Computed values

SnPbSi [P3m1, trigonal]
functional: PET-MAD-S 1.6 (machine-learned potential)
remark: doubtful: it relaxed to a cell whose proportions differ from the given one's by over 8%
elastic stiffness coefficient c44: 17.32 GPa
Poisson's ratio (Voigt–Reuss–Hill average): 0.333
isotropic aggregate VP: 3.313 km/s
polycrystalline transverse sound velocity: 1.659 km/s
θD from elastic constants: 175.1 K

SnPbSi6 [R3m, rhombohedral]
functional: LDA
elastic stiffness coefficient c44: 43.39 GPa
Poisson's ratio (Voigt–Reuss–Hill average): 0.241
isotropic aggregate VP: 5.588 km/s
polycrystalline transverse sound velocity: 3.265 km/s
θD from elastic constants: 380.4 K

TiFe2Pd [P4mm]
functional: EAM (force field)
remark: doubtful: it relaxed to a cell whose proportions differ from the given one's by over 8%
elastic stiffness coefficient c44: 92.59 GPa
Poisson's ratio (Voigt–Reuss–Hill average): 0.371
isotropic aggregate VP: 4.945 km/s
polycrystalline transverse sound velocity: 2.243 km/s
θD from elastic constants: 314.9 K

Cu3Ge [Pm-3m]
functional: PBEsol
elastic stiffness coefficient c44: 59.45 GPa
Poisson's ratio (Voigt–Reuss–Hill average): 0.351
isotropic aggregate VP: 4.904 km/s
polycrystalline transverse sound velocity: 2.352 km/s
θD from elastic constants: 340.7 K

CuAu-type InGaP2
functional: PET-MAD-S 1.6 (machine-learned potential)
elastic stiffness coefficient c44: 52.15 GPa
Poisson's ratio (Voigt–Reuss–Hill average): 0.267
hardness (Vickers, empirical estimate): 5.953 GPa
isotropic aggregate VP: 5.265 km/s
polycrystalline transverse sound velocity: 2.968 km/s
θD from elastic constants: 346.4 K

NaGaTe2 [I4/mcm], on the lattice of NaInTe2
functional: PET-OMAD-S+D3(BJ) (machine-learned potential)
elastic stiffness coefficient c44: 9.06 GPa
Poisson's ratio (Voigt–Reuss–Hill average): 0.283

CuScSn2O6 [R3, rhombohedral]
functional: MACE-MPA-0 (machine-learned potential)
elastic stiffness coefficient c44: 47.89 GPa
Poisson's ratio (Voigt–Reuss–Hill average): 0.313
isotropic aggregate VP: 5.920 km/s
polycrystalline transverse sound velocity: 3.089 km/s
θD from elastic constants: 443.5 K

Hf3Ru2 [P63/m]
functional: PET-MAD-S 1.6 (machine-learned potential)
elastic stiffness coefficient c44: 33.18 GPa
Poisson's ratio (Voigt–Reuss–Hill average): 0.398
isotropic aggregate VP: 3.829 km/s
polycrystalline transverse sound velocity: 1.576 km/s
θD from elastic constants: 197.3 K

VAl3O6 [R3, rhombohedral]
functional: PET-OMat-S+D3(BJ) (machine-learned potential)
elastic stiffness coefficient c44: 113.7 GPa

Ag5InSbO6 [P312, trigonal]
functional: MACE-MPA-0 (machine-learned potential)
elastic stiffness coefficient c44: 17.05 GPa

Zn4SeTe3 [P3m1, trigonal]
functional: SevenNet-l3i5 (machine-learned potential)
elastic stiffness coefficient c44: 17.03 GPa
Poisson's ratio (Voigt–Reuss–Hill average): 0.318
isotropic aggregate VP: 3.676 km/s
polycrystalline transverse sound velocity: 1.901 km/s
θD from elastic constants: 208.2 K

PdFe5 [P-6m2, hexagonal]
functional: SevenNet-l3i5 (machine-learned potential)
elastic stiffness coefficient c44: 49.37 GPa

Fe3Co4Ni2Ga3 [P-3m1, trigonal]
functional: PET-OMat-S (machine-learned potential)
elastic stiffness coefficient c44: 43.66 GPa
Poisson's ratio (Voigt–Reuss–Hill average): 0.382
isotropic aggregate VP: 5.250 km/s
polycrystalline transverse sound velocity: 2.295 km/s
θD from elastic constants: 338.9 K

AgBiPI [R3m, rhombohedral]
functional: LDA
remark: doubtful
elastic stiffness coefficient c44: 12.76 GPa
Poisson's ratio (Voigt–Reuss–Hill average): 0.388
isotropic aggregate VP: 3.128 km/s
polycrystalline transverse sound velocity: 1.337 km/s
θD from elastic constants: 153.1 K

Al2PAs [P-4m2, tetragonal]
functional: GFN1-xTB (tight binding)
elastic stiffness coefficient c44: 42.56 GPa
Poisson's ratio (Voigt–Reuss–Hill average): 0.295
hardness (Vickers, empirical estimate): 4.937 GPa
isotropic aggregate VP: 6.039 km/s
polycrystalline transverse sound velocity: 3.254 km/s
θD from elastic constants: 389.0 K

Au2ScGaS4 [P-3m1, trigonal]
functional: SevenNet-0 (machine-learned potential)
elastic stiffness coefficient c44: 9.48 GPa
Poisson's ratio (Voigt–Reuss–Hill average): 0.345
isotropic aggregate VP: 3.670 km/s
polycrystalline transverse sound velocity: 1.785 km/s
θD from elastic constants: 211.6 K

4H diamond (carbon)
functional: MEAM (force field)
elastic stiffness coefficient c44: 220.3 GPa
Poisson's ratio (Voigt–Reuss–Hill average): 0.225
hardness (Vickers, empirical estimate): 45.12 GPa
isotropic aggregate VP: 15.42 km/s
polycrystalline transverse sound velocity: 9.182 km/s
θD from elastic constants: 1701 K
measured: C (cubic, Fd-3m): longitudinal speed of sound 18.2 km/s; C (diamond, Fd-3m): Poisson's ratio 0.069 (polycrystal, CVD), Knoop hardness 8000 kgf/mm² (natural), transverse speed of sound 12.3 km/s (derived from measured elastic constants), Debye temperature 2200 K (approximate value)

In2AlN3 [I-4m2, tetragonal]
functional: PET-OMat-S (machine-learned potential)
elastic stiffness coefficient c44: 93.67 GPa
Poisson's ratio (Voigt–Reuss–Hill average): 0.287
hardness (Vickers, empirical estimate): 10.47 GPa
isotropic aggregate VP: 6.278 km/s
polycrystalline transverse sound velocity: 3.434 km/s
θD from elastic constants: 472.4 K

rock-salt vanadium carbide, fixed VN cell
functional: PBE
elastic stiffness coefficient c44: 199.7 GPa
Poisson's ratio (Voigt–Reuss–Hill average): 0.224
isotropic aggregate VP: 10.44 km/s
polycrystalline transverse sound velocity: 6.221 km/s
θD from elastic constants: 995.1 K
measured: unstrained VC (cubic, Fm-3m): Poisson's ratio 0.22

La2CH [R-3m]
functional: SevenNet-l3i5 (machine-learned potential)
elastic stiffness coefficient c44: 21.93 GPa
Poisson's ratio (Voigt–Reuss–Hill average): 0.291
isotropic aggregate VP: 3.834 km/s
polycrystalline transverse sound velocity: 2.081 km/s
θD from elastic constants: 254.5 K

BaCdAlSi2 [P3m1]
functional: MACE-MPA-0 (machine-learned potential)
elastic stiffness coefficient c44: 19.70 GPa

TiCu [R-3m, rhombohedral]
functional: EAM (force field)
remark: doubtful: it relaxed to a cell whose proportions differ from the given one's by over 8%
elastic stiffness coefficient c44: 32.58 GPa

face-centered cubic cobalt
functional: PBE
elastic stiffness coefficient c44: 144.1 GPa
largest atomic spin magnetic moment: 1.739 μB
measured: C44 92 GPa (298 K); Co (cubic close-packed (fcc), nanocrystalline, Fm-3m): ordered moment 1.8 μB (film, 21.6 nm, for Co, 300 K, SQUID magnetometry)

zinc oxide [R-3m, rhombohedral], fixed NiO cell
functional: PBEsol
elastic stiffness coefficient c44: 109.4 GPa
Poisson's ratio (Voigt–Reuss–Hill average): 0.355
isotropic aggregate VP: 7.465 km/s
polycrystalline transverse sound velocity: 3.539 km/s
θD from elastic constants: 575.4 K
measured: unstrained ZnO (P63mc): Poisson's ratio 0.34, longitudinal speed of sound 6.4 km/s (300 K), transverse speed of sound 2.945 km/s (300 K), Debye temperature 440 K (calorimetric, adiabatic calorimetry below 20 K)

LaSi2NbO8 [I-4m2]
functional: MACE-MPA-0+D3(BJ) (machine-learned potential)
elastic stiffness coefficient c44: 50.81 GPa
Poisson's ratio (Voigt–Reuss–Hill average): 0.348
isotropic aggregate VP: 7.291 km/s
polycrystalline transverse sound velocity: 3.520 km/s
θD from elastic constants: 514.1 K

zirconium silicon selenide [P4/nmm, tetragonal]
functional: PBE
elastic stiffness coefficient c44: 75.07 GPa
Poisson's ratio (Voigt–Reuss–Hill average): 0.207
isotropic aggregate VP: 5.130 km/s
polycrystalline transverse sound velocity: 3.117 km/s
θD from elastic constants: 385.4 K

Al5P3Sb2 [R3m]
functional: PET-OMat-S (machine-learned potential)
elastic stiffness coefficient c44: 30.56 GPa
Poisson's ratio (Voigt–Reuss–Hill average): 0.271
hardness (Vickers, empirical estimate): 5.173 GPa
isotropic aggregate VP: 5.816 km/s
polycrystalline transverse sound velocity: 3.261 km/s
θD from elastic constants: 373.1 K

InGaNAs [R3m, rhombohedral]
functional: MACE-MPA-0 (machine-learned potential)
elastic stiffness coefficient c44: 21.66 GPa

wurtzite gallium arsenide [P6_3mc, hexagonal]
functional: SevenNet-l3i5+D3(BJ) (machine-learned potential)
elastic stiffness coefficient c44: 21.91 GPa
Poisson's ratio (Voigt–Reuss–Hill average): 0.314
hardness (Vickers, empirical estimate): 4.083 GPa
isotropic aggregate VP: 4.356 km/s
polycrystalline transverse sound velocity: 2.270 km/s
θD from elastic constants: 266.3 K
measured: GaAs (F-43m): microindentation hardness 721 kgf/mm², longitudinal speed of sound 5.2 km/s (293 K), transverse speed of sound 3.35 km/s (single crystal, 300 K, piezoelectrically active shear mode), Debye temperature 344 K (0 K); GaAs (sphalerite, F-43m): Poisson's ratio 0.29

SnSi5C6 [P3m1]
functional: MACE-MPA-0 (machine-learned potential)
elastic stiffness coefficient c44: 107.2 GPa

CPb3 [P-4m2, tetragonal]
functional: PET-MAD-S 1.6 (machine-learned potential)
elastic stiffness coefficient c44: 4.81 GPa
Poisson's ratio (Voigt–Reuss–Hill average): 0.450

NbMoCN [R3m, rhombohedral]
functional: PET-MAD-S 1.6 (machine-learned potential)
elastic stiffness coefficient c44: 100.1 GPa
Poisson's ratio (Voigt–Reuss–Hill average): 0.354
isotropic aggregate VP: 6.914 km/s
polycrystalline transverse sound velocity: 3.283 km/s
θD from elastic constants: 497.0 K